Computed values

- GaLiO2 (110) (No. 122), 9.5 Å film: DFT-r2SCAN theoretical band gap 3.26 eV [experiment: bulk GaLiO2 (Pna21): band gap = 5.6 eV (powder, optical band gap)]
- Hg2GeTe4 (No. 82), cadmium substitutional on mercury (CdHg) (site 1 of 2), 1 in 10: DFT-HSE06 theoretical widest DOS gap near the Fermi level E_F 0.935 eV, theoretical energy gap between occupied and unoccupied states 0.935 eV [experiment: undoped Hg2GeTe4 (I-4): band gap = 0.4 eV (polycrystal, Goldsmid-Sharp estimate from the measured Seebeck maximum)]